1. OsSnPb (Ima2): HSE06 hybrid DFT calculated band gap 0.00 eV
2. vacancy-ordered double perovskite Cs2TeBr6 (Fm-3m): PET-MAD-S 1.6 (machine-learned potential) volume 37.5 Å³/atom; vs experiment: volume = 35.85 Å³/atom (diffraction)
3. MgBeZn4S6 (Cm), -1% uniaxial strain along [100]: evGW0@r2SCAN calculated smallest direct gap 4.422 eV
4. CuNiAl12 (R-3), -1% uniaxial strain along [11-20]: DFT (PBEsol) volume 15.1 Å³/atom